DFT results

ZrTi2Pt3Si3 (P3m1), +2% biaxial strain in the (0001) plane
functional: HSE06 hybrid DFT
calculated direct gap Eg,dir: 2.171 eV

dimagnesium silicate (Cmc2₁, orthorhombic), (001)-plane biaxial strain: +2.4%, cell clamped out of plane
functional: DFT (PBEsol)
lowest q = 0 optical phonon frequency ν_opt (minus sign if imaginary): 89.00 cm-1
mean high-frequency relative permittivity: 3.375
isotropically averaged refractive index n(λ → ∞): 1.837
measured: unstrained Mg2SiO4 (forsterite, Pnma): refractive index = 1.66 (at 589 nm)

CuAgCoBr4 (I-4)
functional: BEEF-vdW
direction-averaged hole mass mh (harmonic mean): 2.494 mₑ
maximum atom-resolved spin moment: 2.372 μ_B
formation energy referenced to the I-42m phases of Cu₂CoBr₄ and Ag₂CoBr₄: -0.554 meV/atom

CdHgZn₂Se₄ (P3m1, trigonal), under an applied pressure of 6 GPa
functional: AM05
cell volume per atom: 23.4 A^3/atom

Ta₂TiGeSi₅ (C2, monoclinic)
functional: r2SCAN meta-GGA
electron-phonon coupling constant λ: 0.305
300 K electron mean free path: 16.72 nm

tin(IV) oxide (C2/m, monoclinic)
functional: r2SCAN meta-GGA
cell volume per atom: 14.0 A^3/atom
measured: SnO2 (P42/mnm): volume = 11.92 Å³/atom (diffraction)

BiSF (P3m1, trigonal)
functional: vdW-DF3-opt2
calculated direct gap Eg,dir: 1.508 eV

Hf₂Mn₃Fe (R-3m, rhombohedral), -1% strain applied along the [0001] axis
functional: DFT (PBEsol)
magnetic moment: 0.56 μB per atom

Cd3MgSTe3 (R3m)
functional: r2SCAN meta-GGA
effective mass of electrons: 0.15 mₑ

MgRh₂CuB (P4/mmm, tetragonal)
functional: DFT (PBEsol)
ρ × λ parallel to the c axis: 47.37 10⁻¹⁶ Ω m²
Poisson's ratio from the Hill-averaged bulk and shear moduli: 0.305
polycrystalline longitudinal elastic wave velocity vl: 5.976 km s⁻¹
polycrystalline transverse sound velocity: 3.162 km s⁻¹
Debye temperature from elastic constants: 449.1 K

chalcopyrite AgFeSe₂ (I-42d, tetragonal)
functional: DFT (PBEsol)
maximum atom-resolved spin moment: 2.990 μ_B

Be₄CdZn₃S₈ (P3m1, trigonal)
functional: r2SCAN meta-GGA
heat of formation: -1.01 eV atom⁻¹

Ta2NbIr (Fm-3m)
functional: DFT-LDA
remark: without LO-TO splitting
highest-frequency Γ mode without LO–TO splitting: 242 cm-1

Mg₆La₄CuAg (Fmm2, orthorhombic)
functional: SevenNet-l3i5 (machine-learned potential)
remark: doubtful: it relaxed to a cell whose proportions differ from the given one's by over 8%
heat of formation: -0.12 eV atom⁻¹

HfPtSSe₃ (P3m1, trigonal)
functional: r²SCAN+D3(BJ)
remark: without LO-TO splitting
highest-frequency Γ mode without LO–TO splitting: 308 cm-1

MgScCu (Cmcm, orthorhombic), in the MgScPt lattice
functional: DFT-LDA
N(E) within ~0.2 eV of EF: 0.740 states/eV per atom